formula & symmetry & theory & E_f [eV per atom] & measured \\
\hline
tetragonal HfAu & P4/nmm & optB86b-vdW & -0.6 & - \\
hexagonal Hf₂ReCo₃ & P6₃/mmc & DFT-r2SCAN & -0.3 & - \\
cubic Ru₂VIn & Fm3̄m & DFT-r2SCAN & -0.2 & - \\
Cu3PSe3S & Cm & DFT-HSE06 & -0.3 & - \\
MgAlON & Pca21 & DFT-r2SCAN & -2.2 & - \\
Al8BiAs7 & F-43m & r2SCAN+rVV10 & -0.5 & - \\
trigonal Fe₂Ga₃ & P3̄m1 & DFT-r2SCAN & -0.1 & - \\
Ca2Al3Si & R-3m & DFT-r2SCAN & -0.4 & - \\
tetragonal CuMgInTe₃ & I4̄2d & r2SCAN+rVV10 & -0.5 & - \\
orthorhombic HfPdH & Cmcm & DFT-r2SCAN & -0.5 & - \\
monoclinic ZrV₃O₉ & P2₁ & r2SCAN+U & -2.7 & - \\
LaFeSi & P4/nmm & DFT-PBEsol & -0.6 & - \\
orthorhombic HfTiO₄ & P2₁2₁2 & DFT-HSE06 & -3.4 & HfTiO4 (orthorhombic alpha-PbO2 type, disordered, Pbcn): formation enthalpy -2034 kJ/mol (powder, 298 K, oxide-melt solution calorimetry with tabulated oxide enthalpies) \\
hexagonal La₅Sb₃ & P6₃/mcm & DFT-r2SCAN & -1.2 & formation enthalpy -853.7 kJ/mol (300 K, direct-reaction isoperibol calorimetry) \\
tetragonal Rb₃Au₂Br & I4/mmm & DFT-r2SCAN & -0.8 & - \\
orthorhombic Ba₂ZnSe₃ & Pnma & r2SCAN+rVV10 & -1.9 & - \\